Computed values

Within r2SCAN, hexagonal Ti5Sb3Se (#193) (remark: the magnetic order is undecided) is found to have a magnetic moment per atom of 0.04 μB per atom.
monoclinic BaZn2In2N4 (#12) was studied in r2SCAN, where its density equals 6.89 g/cm³, its energy relative to competing phases equals 34 meV atom⁻¹ and its crystal binding energy relative to isolated atoms equals 3.46 eV atom⁻¹.
Within HSE06, double perovskite Cs2AgInF6 (#225) is found to have a calculated E_gap of 4.14 eV.
orthorhombic Cs4TaS4Cl (#26) was studied in r2SCAN, where its heat of formation equals -1.62 eV atom⁻¹.
rhombohedral Li6NH3 (#148) was studied in PBE, where its heat of formation equals -0.34 eV atom⁻¹.
LiTi2Cl6 (C2) was studied in r2SCANh, where its Eg (r2SCANh) equals 1.19 eV.
tetragonal CaSmAlO4 (#107) was studied in r2SCAN+rVV10, where its heat of formation equals -3.56 eV atom⁻¹.
Within r2SCAN, L10-ordered MnGa is found to have a modulus of elasticity in shear of 68.7 GPa and a tensile modulus of 168 GPa.
orthorhombic Rb2Pt3S4 (#69) was studied in HSE06, where its mean atomic volume equals 25.9 A^3/atom. When Rb2Pt3S4 (Fmmm) is measured, the volume is 25.59 Å³/atom (diffraction).
Within r2SCAN+U+V (U and V by linear response), rhombohedral Li4Fe3VO8 (#166) (element: Fe) is found to have a r2SCAN+U+V max. site moment of 4.03 Bohr magnetons.
Within r2SCAN, trigonal RaInGeH (#156) is found to have a magnetic moment per atom of 0.00 μB per atom.
Within r2SCAN, tetragonal ReNi4 (#87) is found to have a heat of formation of -0.03 eV atom⁻¹.
Within HSEsol, BaMg4PbSb2 (P4/mmm) is found to have a heat of formation of -0.61 eV atom⁻¹.
CaFe2Cl6 (P-31m) was studied in r2SCAN (remark: the magnetic order is undecided), where its largest site-resolved magnetic moment equals 3.54 Bohr magnetons, its magnetization equals 0.00 T and its energy advantage of parallel spin alignment over the best alternative arrangement equals -1 meV per magnetic atom.
cubic MnSe (#215) (transition: Curie) was studied in PBE+U linear response, Monte Carlo, where its Curie point from linear-response theory equals 348 K. Experimentally, MnSe (β, F-43m) has a Curie temperature of 42.3 K (2D thin layers).
Within HSE06, LiCu2TaSe4 (P-42m) is found to have a calculated E_gap of 2.43 eV.
monoclinic Ti6Mn7H2 (#5) was studied in r2SCAN, where its largest site-resolved magnetic moment equals 2.97 Bohr magnetons, its magnetization equals 0.32 T and its magnitude of the spin polarization at the Fermi level equals 9 %.
Within r2SCAN, Ho5In3 (P63/mcm) is found to have a density of 8.52 g/cm³, an energy relative to competing phases of 22 meV atom⁻¹ and a total DOS at the Fermi energy of 1.13 per eV per atom.
monoclinic NaBe2F5 (#5) was studied in r2SCAN+rVV10, where its density equals 2.38 g/cm³, its energy relative to competing phases equals 39 meV atom⁻¹ and its crystal binding energy relative to isolated atoms equals 5.04 eV atom⁻¹.
Within GW (G₀W₀@r2SCAN), rhombohedral KOCN (#160) (start: r²SCAN) is found to have a calculated E_gap of 8.12 eV.
Within PBE+U, rhombohedral NiAuF6 (#148) is found to have a largest site-resolved magnetic moment of 1.70 Bohr magnetons, a magnetization of 0.11 T and an energy advantage of parallel spin alignment over the best alternative arrangement of 6 meV per magnetic atom.
Na3As (Fm-3m) was studied in r2SCAN, where its magnetic moment per atom equals 0.00 μB per atom.
Within HSE06, rhombohedral Ba2BiPaO6 (#148) is found to have a calculated smallest direct gap of 4.13 eV.
hexagonal Laves phase HfCr2 was studied in r2SCAN, where its heat of formation equals 0.10 eV atom⁻¹.
cubic Ra2ThTiO6 (#225) was studied in HSE06, where its calculated E_gap equals 4.35 eV.
Sr(N3)2 (Fddd) was studied in r2SCAN+rVV10, where its density equals 2.80 g/cm³, its energy relative to competing phases equals 53 meV atom⁻¹ and its crystal binding energy relative to isolated atoms equals 4.68 eV atom⁻¹. When it is measured, the density is 2.73 g/cm³.
tetragonal La2MnSiN4 (#82) was studied in r2SCAN, where its mean atomic volume equals 14.0 A^3/atom.
orthorhombic Ba2RhSb2 (#72) was studied in r2SCAN+rVV10, where its calculated E_gap equals 0.00 eV.
Within HSE06, tetragonal TlBiO2I (#123) is found to have a calculated E_gap of 2.26 eV.
orthorhombic KBe4AsSe3 (#38) was studied in r2SCAN, where its calculated smallest direct gap equals 2.84 eV.
tetragonal CaPrCoO4 (#107) was studied in r2SCAN+U, where its mean atomic volume equals 11.9 A^3/atom.
cubic TaNSe (#198) was studied in r2SCAN, where its magnetic moment per atom equals 0.00 μB per atom.